compound & space group & case & expt. & theory & remark & result \\
\hline
Fe$_{10}$Si$_{6}$C & P$\bar{3}$1m & - & - & DFT (PBE) & - & total magnetic moment per atom 0.79 Bohr magnetons per atom \\
Sr$_{2}$ScAsO$_{6}$ & P4/mmm & - & - & PET-OMAD-S (machine-learned potential) & - & volume 12.3 Å3/atom \\
rock-salt BaSe & - & +0.8% biaxial strain in the (001) plane & unstrained BaSe (Fm-3m): highest zone-centre phonon = 100 cm⁻¹ (infrared reflection TO mode) & rev-vdW-DF2 & without LO-TO splitting & top zone-centre optical mode 112 cm^-1 \\
MgYAuPb & F$\bar{4}$3m & - & - & HSE03 & - & calculated band gap E$_{g}$ 0.00 eV \\
CaMgOS & R3m & - & - & DFT (PBEsol) & - & directional harmonic mean hole mass ⟨1/m$_{h}$*⟩⁻¹ 0.583 mₑ \\
Co$_{2}$Sn & P6$_{3}$/mmc & at 6 GPa & - & DFT (LDA) & - & average DOS within approximately ±0.2 eV of the Fermi level 1.735 states/eV per atom; near-E$_{F}$ spin polarization -54.08 %; maximum atom-resolved spin moment 0.834 μB \\
wurtzite BeS & P63mc & - & BeS (F-43m): formation enthalpy = -233.9 kJ/mol (298 K) & DFT (PBE) & - & E$_{f}$ -1.05 eV atom⁻¹ \\
ScB$_{2}$P$_{3}$ & Cmcm & on the lattice of AlB2P3 & - & DFT (LDA) & - & calculated band gap E$_{g}$ 0.00 eV \\